Simulation summary

Compound & Symmetry & Case & Functional & Remark & Result & lab value \\
\hline
RuCoAl$_{2}$ & P4/mmm & +6.75% shear strain between [110] and [001] & MACE-MPA-0 (machine-learned potential) & without LO-TO splitting & top zone-centre optical mode 373 cm-1 & - \\
Si3Sb4 & Fd-3m & - & PBEsol+D3(BJ) & - & electronic DOS in a window of about ±0.4 eV centered on the Fermi energy 0.610 states/eV per atom & - \\
B2 TiRu & Pm$\bar{3}$m & at 3 GPa & DFT (LDA) & - & volume per atom 14 Å^3/atom & TiRu (Pm-3m) at ambient pressure: volume 14.47 Å³/atom (diffraction) \\
RuAl2 & Fddd & - & MACE-MPA-0 (machine-learned potential) & - & incompressibility 184 GPa & - \\
zirconium silicate (ZrSiO$_{4}$) & F$\bar{4}$3m & - & DFT (LDA) & - & incompressibility 111 GPa & ZrSiO4 (zircon, I41/amd): bulk modulus 227 GPa (single crystal, linear P-V fit, static compression XRD) \\
rutile zinc fluoride & - & - & PET-OMat-S+D3(BJ) (machine-learned potential) & without LO-TO splitting & top zone-centre optical mode 502 cm-1 & highest zone-centre phonon 522 cm⁻¹ (polarized Raman scattering at room temperature) \\
WMo2GeSi5 & Cm & -1.2% uniaxial strain along [010] & DFT-PBEsol & - & volume per atom 13 Å^3/atom & - \\
SnMoS$_{4}$ & P$\bar{6}$m2 & -1.2% biaxial strain in the (0001) plane & PBEsol0 & - & theoretical band gap E$_{g}$ 1.4 eV & - \\
MoVTe$_{4}$ & P$\bar{6}$m2 & - & optB88-vdW & - & volume per atom 27 Å^3/atom & - \\
L12 LaSn3 & Pm-3m & - & DFT-PBEsol & - & incompressibility 64 GPa & bulk modulus 51.5 GPa (295 K, from elastic constants of the neutron phonon dispersion) \\
Tl$_{2}$Te$_{5}$ & I4/m & - & DFT-PBEsol & - & volume per atom 34 Å^3/atom & - \\
LaPbAlNbO6 & F-43m & -1% biaxial strain in the (111) plane & PET-OMat-S (machine-learned potential) & - & E(ε) − E(0) 1.144 meV per atom; mean in-plane stress (negative in compression) -2.035 GPa & - \\
GeSi7 & P-43m & -2% uniaxial strain along [111] & Tersoff (force field) & - & volume per atom 20 Å^3/atom & - \\
hcp ruthenium & - & - & DFT-r2SCAN & - & volume per atom 14 Å^3/atom & volume 13.55 Å³/atom (diffraction) \\
ordered Hf$_{0.5}$Zr$_{0.5}$N & C2/m & - & DFT-PBE & - & cell length a 12.25 angstrom; unit cell dimension b 3.176 angstrom; unit-cell parameter c 5.503 angstrom; density 10.34 g/cm3; mean nearest-neighbour distance 2.278 angstrom; lattice parameter β (conventional cell) 116.7 ° & - \\
Ge3SiO8 & P2 & -1.5% biaxial strain in the (100) plane & DFT-PBEsol & - & volume per atom 9 Å^3/atom & - \\
Sc$_{5}$Al$_{2}$N$_{7}$ & R$\bar{3}$m & +4.5% uniaxial strain along [11-20], other dimensions held & PET-OMAD-S+D3(BJ) (machine-learned potential) & - & E(ε) − E(0) 26.48 meV per atom; longitudinal stress in uniaxial tension (+) or compression (−) 17.68 GPa & - \\
K$_{3}$SbTe$_{4}$ & I$\bar{4}$3m & - & PBE+D4 & - & volume per atom 37 Å^3/atom & - \\
ordered InGa$_{0.5}$Al$_{0.5}$O$_{3}$ & P$\bar{6}$m2 & at 4 GPa & GW (G₀W₀@PBEsol) & - & theoretical min. direct gap 4.309 eV & - \\
silicon carbide (SiC) & P6$_{3}$mc & +0.8% biaxial strain in the (0001) plane & HSE06@PBE & - & theoretical min. direct gap 4.122 eV & unstrained SiC (3C, F-43m): smallest direct gap 6.0 eV (298 K) \\
AlBNP & P3m1 & -2% biaxial strain in the (0001) plane & DFT-PBE & - & (0001) out-of-plane strain 0.579 % & - \\
Nb$_{5}$MoN$_{6}$ & P$\bar{6}$m2 & -0.8% biaxial strain in the (0001) plane & DFT-PBEsol & - & (0001) out-of-plane strain 0.357 % & - \\
ordered Cd$_{0.8}$Zn$_{0.2}$Te & Cm & - & HSE06@PBE & - & theoretical band gap E$_{g}$ 1.6 eV & Cd0.8Zn0.2Te (alloy, F-43m): optical gap 1.57 eV (300 K, transmission cut-on energy, optical transmission) \\
hexagonal boron nitride & - & -1% biaxial strain in the (0001) plane & DFT (LDA) & - & E(ε) − E(0) 6.627 meV per atom; mean in-plane stress (negative in compression) -12.07 GPa & - \\
cubic sodium sulfide & - & - & PET-OMAD-S (machine-learned potential) & - & volume per atom 23 Å^3/atom & volume 23.39 Å³/atom (diffraction) \\
cubic rubidium tin iodide & - & - & RPBE & - & isotropic Poisson ratio (VRH) 0.296; longitudinal acoustic velocity (polycrystalline average) 2.428 km s⁻¹; polycrystalline shear wave velocity 1.306 km s⁻¹; elastic Debye temperature θ$_{D}$ 115.7 K & - \\
ZrTa2 & Fd-3m & - & DFT-PBEsol & without LO-TO splitting & top zone-centre optical mode 228 cm-1 & - \\
InSbNAs & P3m1 & - & DFT (LDA) & - & frequency of the lowest Γ-point optical mode (negative values denote imaginary frequencies) 69.70 cm-1 & - \\
ordered Ba$_{0.5}$Sr$_{0.5}$Bi$_{2}$O$_{6}$ & P2/m & - & MACE-MPA-0 (machine-learned potential) & without LO-TO splitting & top zone-centre optical mode 580 cm-1 & - \\
RuRhAl & Pmmm & - & DFT-PBEsol & - & cell length a 2.702 angstrom; unit cell dimension b 4.106 angstrom; unit-cell parameter c 4.420 angstrom; density 7.823 g/cm3; mean nearest-neighbour distance 2.502 angstrom & - \\
high quartz (silica) & - & +2% biaxial strain in the (11-20) plane & non-SCC DFTB (tight binding) & - & E(ε) − E(0) 7.055 meV per atom; mean in-plane stress (negative in compression) 4.351 GPa & - \\
ordered CuGa$_{0.5}$Al$_{0.5}$Te$_{2}$ & I$\bar{4}$ & -1.2% uniaxial strain along [100] & PBE+D3(BJ) & - & theoretical band gap E$_{g}$ 0.4 eV & CuGa0.5Al0.5Te2 (alloy, I-42d): band gap 1.65 eV (film, optical absorption) \\